Computed values

AgP2 [P21/c] by r2SCAN => V/N 18.9 A^3/atom [measured: volume = 18.76 Å³/atom (diffraction)]
Mn3CrBa2P4 [P4_2/mcm] by r2SCAN (remark: the magnetic order is undecided) => site magnetic moment (max.) 3.67 Bohr magnetons, spontaneous magnetization 0.00 T, absolute DOS spin polarization at EF 0.00 %
Rh4FeY5H30 [R-3m], double counting: fixed, bands: pbesol, kelvin: 600 by PBEsol+DMFT at 600 K with a fixed double counting => minimum of the magnetic-ion character at the VBM and at the CBM (DMFT, 0 if gapless or if the gap is set by a wide band) 0.00 %
AlNiCu4Li2Cs4F24 [P2/m] by r2SCAN+U => enthalpy of formation -2.46 eV/atom
Cr3Mn2 [I4/mmm], (118) surface by r2SCAN+rVV10 => surface energy σ 2.39 J m⁻²
(011)-oriented ReTiCa2O6 surface [P2_1/c] by r2SCAN => surface energy σ 1.52 J m⁻²
Pt2Mn [I4_1/amd] by r2SCAN => site magnetic moment (max.) 4.06 Bohr magnetons, spontaneous magnetization 0.00 T, absolute DOS spin polarization at EF 0.00 %, FM stabilisation energy against the most favourable competing order -94 meV per magnetic atom
CuLiO2 [C2/m] by r2SCAN+U => shear modulus 49 GPa, modulus of elasticity 126 GPa
InTaS4 [P2/c] by HSE06+D3 => V/N 20.8 A^3/atom
(10-10)-oriented FeW surface [P6_3/mmc] by r2SCAN => surface energy σ 2.85 J m⁻²
NiGaMoO4 [Imma] by r2SCAN+U => site magnetic moment (max.) 1.70 Bohr magnetons, spontaneous magnetization 0.00 T, FM stabilisation energy against the most favourable competing order -97 meV per magnetic atom
Sc2Te3 [P21/m] by r2SCAN+rVV10 => calculated energy gap 0.33 eV
V2MnK2O7 [P-42_1m] by r2SCAN+U => V/N 17.1 A^3/atom
NiCuCaTe3 [Cmcm] by r2SCAN => enthalpy of formation -0.56 eV/atom
Ru3O4 [C222_1] by r2SCAN => volumetric mass density 7.98 g/cm^3, decomposition energy ΔEd (compound minus competing phases) 88 meV/atom, cohesive energy of the solid 5.26 eV/atom, total DOS at the Fermi energy 0.48 per eV per atom
Ga6Fe6Dy [Immm] by r2SCAN (remark: 4f moments left out) => site magnetic moment (max.) 2.45 Bohr magnetons, spontaneous magnetization 0.83 T, absolute DOS spin polarization at EF 47 %, FM stabilisation energy against the most favourable competing order 28 meV per magnetic atom